First-principles data

## Zn2SSe (space group P3m1, #156)
Stillinger-Weber (force field) results
volume: 21.4 Å³ per atom

## NaH2As3O9 (space group P-1, #2), +1% biaxial strain in the (001) plane, other dimensions held
DFT (PBEsol) results
mean nearest-neighbour distance: 1.569 Å
shortest O–X distance (X in the first shell): 1.008 Å
maximum distance from O to its first-shell neighbors: 1.868 Å

## TiTaC2 (space group R-3m, #166), +3.6% shear strain between [11-20] and [0001]
DFT (PBEsol) results
mean nearest-neighbour distance: 2.146 Å
shortest Ti–X distance (X in the first shell): 2.137 Å
maximum distance from Ti to its first-shell neighbors: 2.212 Å

## TaVO4 (space group Cmmm, #65)
rSCAN results
remark: not the ground state
total magnetic moment per atom: 0.00 μB per atom

## Sc3InN4 (space group Pm-3m, #221), -2.4% biaxial strain in the (001) plane
DFT (PBE) results
elastic strain energy: 18.00 meV atom⁻¹
mean in-plane stress σ∥ (positive = tensile): -10.47 GPa

## HgMgS2 (space group P3m1, #156)
DFT (PBE) results
effective mass of electrons: 0.12 m_0

## fluorite-type SnO2
PET-OMAD-S (machine-learned potential) results
volume: 11.0 Å³ per atom
observed: SnO2 (P42/mnm): volume 11.91 Å³/atom (diffraction)

## KIF2 (space group R-3m)
SevenNet-0 (machine-learned potential) results
remark: without LO-TO splitting
ω_max(Γ): 364 1/cm

## CuPt-ordered In2PAs (space group R3m, #160)
PET-OMat-S+D3(BJ) (machine-learned potential) results
remark: without LO-TO splitting
ω_max(Γ): 302 1/cm

## AlB2N3 (space group Cm, #8)
DFT (PBE) results
calculated electronic band gap: 2.79 eV

## Cr2Te2P, nanosheet
WC results
remark: not the ground state
density of states within about 0.2 eV of the Fermi energy: 0.596 states/eV per atom
spin polarisation near the Fermi level: 48.92 %
maximum local spin moment: 2.474 μ_B

## marcasite-type FeSe2 (space group Pnnm)
DFT (PBEsol) results
heat of formation: -0.46 eV per atom
observed: formation enthalpy -108.7 kJ/mol (298 K)